| compound | space group | functional | remark | formation energy per atom [eV per atom] | observed |
|---|---|---|---|---|---|
| HfZr₂CN₂ | C2/c, no. 15 | DFT-PBEsol | doubtful: it includes the strain energy of another functional's geometry | -1.7 | - |
| PbSrZrSnO₆ | F-43m, no. 216 | DFT-PBEsol | - | -2.4 | - |
| strontium titanium trioxide | Amm2, no. 38 | DFT-PBEsol | - | -3.2 | SrTiO3 (Pm-3m): formation enthalpy = -398.9 kcal/mol, or -3.46 eV/atom |
| TaZr₂C₂N | P3m1, no. 156 | TPSS | doubtful: it includes the strain energy of another functional's geometry | -1.1 | - |
| NbMoSe₃Te | P3m1, no. 156 | PET-OMat-S (machine-learned potential) | doubtful: it includes the strain energy of another functional's geometry | -0.6 | - |
| ordered Hf₀.₅Zr₀.₅O₂ | Pban, no. 50 | DFT (LDA) | doubtful: it includes the strain energy of another functional's geometry | -3.9 | - |
| MgHg3S4 | Pm | DFT-PBE | doubtful: it includes the strain energy of another functional's geometry | -0.4 | - |
| WPBr | P-6m2, no. 187 | PBE+D3(BJ) | - | 0.1 | - |
| CuAgGa₂Se₄ | I-4, no. 82 | TPSS | doubtful: it includes the strain energy of another functional's geometry | -0.4 | - |
| lacunar spinel Mo₄GaS₈ | F-43m, no. 216 | MACE-MPA-0 (machine-learned potential) | - | -0.8 | - |
| CrAsO₄F | Pnma, no. 62 | PBE+U | - | -1.9 | - |
| Co₂TiRuSi₈ | Pmm2, no. 25 | DFT-PBE | - | -0.4 | - |
| ordered Hf₀.₆Zr₀.₄N | Immm, no. 71 | DFT-PBE | doubtful: it includes the strain energy of another functional's geometry | -1.7 | - |
| Pb2ScTaO6 | P4/mmm | DFT (LDA) | - | -2.7 | - |
| Ni₃Fe | Pmmn, no. 59 | DFT-PBE | doubtful: it includes the strain energy of another functional's geometry | -0.1 | - |
| ordered Sn₀.₅Ge₀.₅Se | R-3m, no. 166 | DFT-PBE | - | -0.3 | - |
| Mg₂CdZnTe₄ | Cm, no. 8 | r2SCAN+D3(BJ)-ATM | doubtful: it includes the strain energy of another functional's geometry | -0.8 | - |
| Ge4SeSTe2 | P2/m | DFT-PBEsol | - | -0.2 | - |
| B1 zirconium(III) nitride | - | DFT-PBE | - | -1.8 | formation enthalpy = -372 kJ/mol (298 K) |
| wurtzite zinc monoselenide | - | DFT (LDA) | - | -0.7 | ZnSe (F-43m): formation enthalpy = -160 kJ/mol (298 K, thermochemical tables) |
| PbGe₂C | P3m1, no. 156 | rev-vdW-DF2 | - | 0.5 | - |
| TaRuCoPt | P4mm, no. 99 | PET-OMat-S (machine-learned potential) | - | -0.2 | - |
| SrYZnTaO6 | F-43m | MACE-MPA-0 (machine-learned potential) | - | -2.7 | - |
| PtCu2 | P-3m1 | DFT-PBE | - | -0.1 | - |